[LDA] Cd₃LiRbO₄ (space group Cm): theoretical band gap = 0.73 eV
[GGA-PBEsol] Mo₂N (space group R-3m), pressure: 4 GPa: theoretical band gap = 0.00 eV; vs observed: Mo2N (phase not stated) at ambient pressure: band gap = 0 eV (a metal, no gap)
[DD-RSH-CAM] pyrite-type SnO2 (space group Pa-3): theoretical band gap = 3.76 eV; vs observed: SnO2 (phase not stated): band gap = 3.5 eV (approximate value, undoped n-type)
[GGA-PBEsol] rock-salt InAs (space group Fm-3m), -1.5% uniaxial strain along [110]: theoretical band gap = 0.00 eV; vs observed: unstrained InAs (F-43m): band gap = 0.36 eV
[HSE] HfScN (space group P3m1): theoretical band gap = 0.00 eV
[sX-LDA] CuAg₂Si (space group P4/mmm): theoretical band gap = 0.00 eV
[CAM-B3LYP+SOC] Sc₅LaO₉ (space group Cm), uniaxial [010] strain of -1.6%: theoretical band gap = 7.87 eV
[HISS] LiC₂HO₂ (space group P-1), uniaxial [100] strain of -1.5%: theoretical band gap = 4.92 eV
[optB86b-vdW] Al₂NaLiS₄ (space group I-4): theoretical band gap = 3.81 eV
[LDA] GaAgSc (space group Imm2): theoretical band gap = 0.00 eV
[HSE] La2Rh3Al (space group R-3m): theoretical band gap = 0.00 eV
[HSE] Zr2Ti4CuAgN2 (space group I4/mmm): theoretical band gap = 0.00 eV